crystal  space group  method  lattice constant a [Å]  lab value
pyrochlore La2Hf2O7  Fd-3m  revPBE  10.893  a = 10.773 Å (cubic pyrochlore, 300 K, powder XRD Rietveld)